Cs2Mg2W3O12 (P213): calculated and measured properties

Volume. Calculations give 17.12 Å³/atom with r2SCAN+U, 16.68 Å³/atom with r2SCAN+rVV10, 17.44 Å³/atom with HSE06 and 17.1 Å³/atom with r2SCAN. Measurements give 16.94 Å³/atom (296 K, diffraction).